Crystal & Space group & experimental value & Method & Remark & Result \\
\hline
Cd4OTe3 & P3m1, no. 156 & - & DFT-PBEsol & - & average volume per atom 29.4 Å^3/atom \\
Mg4PdAg2 & R-3m & - & DFT-PBEsol & - & elastic stiffness constant C33 98.56 GPa; elastic stiffness constant C44 27.67 GPa; Poisson's ratio (Hill) 0.311; longitudinal sound velocity vl (polycrystalline) 4.396 km s⁻¹; aggregate shear-wave velocity VS 2.303 km s⁻¹; elastic-constant Debye temperature TD 288.4 K \\
Fe3Mn & P2/m, no. 10 & - & BEEF-vdW & without LO-TO splitting & highest-frequency Γ mode without LO–TO splitting 318 1/cm \\
FeZn13 & C2/m, no. 12 & volume 14.66 Å³/atom (293 K, diffraction) & DFT-HSE06 & - & average volume per atom 14.5 Å^3/atom \\